| crystal | symmetry | case | measured | functional | remark | result |
|---|---|---|---|---|---|---|
| triclinic C12H12N2Te2 | P-1 | at 1 GPa | - | r2SCAN+D3(BJ) | - | harmonic average of the effective mass of holes over crystal directions 1.059 m_0 |
| tetragonal HgNi2Sc3 | P4/mmm | - | - | r2SCAN | - | theoretical E_gap 0.00 eV |
| tetragonal Co4MoHf5 | P4/mmm | +3% shear strain between [100] and [001] | - | LDA | - | net magnetic moment μ 0.12 μB per atom |
| tetragonal InRh2Mn | P4/mmm | -2% biaxial strain in the (001) plane | - | HSE06 | - | net magnetic moment μ 1.21 μB per atom |
| TaNb2VN4 | Pmm2 | at 3 GPa | - | PET-MAD-S 1.6 (machine-learned potential) | - | volume 10.2 Å^3/atom |
| tetragonal In2CuCo2 | I4/mmm | +1.2% uniaxial strain along [100] | - | PBEsol | - | DOS within ~0.2 eV of E_F 0.873 states/eV per atom; degree of spin polarisation around E_F -63.23 %; maximum spin magnetic moment on a single atom 1.493 Bohr magnetons; strain energy 0.254 meV/atom; stress along the uniaxial loading direction (positive for tension) 0.334 GPa |
| monoclinic Zn2HgMgTeSe3 | Cm | -3% biaxial strain in the (001) plane | - | PBEsol | - | harmonic average of the effective mass of holes over crystal directions 0.193 m_0; strain energy 8.818 meV/atom; mean in-plane stress σ_∥ (positive = tensile) -1.801 GPa |
| tetragonal SnCd2GeAs4 | I-42m | +3% shear strain between [110] and [001] | - | r2SCAN | - | DOS within ~0.2 eV of E_F 0.070 states/eV per atom; strain energy 2.646 meV/atom; shear stress σ_s 1.048 GPa |
| tetragonal Cu2SrBaS2F2 | P4mm | - | - | LDA | - | volume 16.7 Å^3/atom |
| Cd2HgZn2Te5 | R3m | - | - | r2SCAN | - | harmonic average of the effective mass of holes over crystal directions 0.182 m_0 |
| monoclinic GeSc2S4 | C2/m | - | - | r2SCAN | doubtful | average electron effective mass 0.71 m_0 |
| rhombohedral Sc2SiS | R-3m | - | - | PBEsol | - | heat of formation -1.34 eV atom⁻¹ |
| monoclinic Ca4BaTe3Se2 | Cm | - | - | HSE06 | - | theoretical direct band gap 2.817 eV; harmonic average of the effective mass of holes over crystal directions 0.394 m_0 |
| hexagonal Ir6MnMo | P-6m2 | - | - | vdW-DF-cx | not the ground state | net magnetic moment μ 0.29 μB per atom |
| CuAu-I-type MnPt | - | +0.75% uniaxial strain along [100] | unstrained MnPt (P4/mmm): ordered moment = 4.3 μB (powder, for Mn, 295 K, neutron diffraction) | r2SCAN | doubtful: the run may have ended in a false, metastable or unconverged electronic or spin state | DOS within ~0.4 eV of E_F 0.356 states/eV per atom; maximum spin magnetic moment on a single atom 3.904 Bohr magnetons |
| trigonal La2GeBr2 | P-3m1 | - | - | TPSSh | - | theoretical direct band gap 0.831 eV |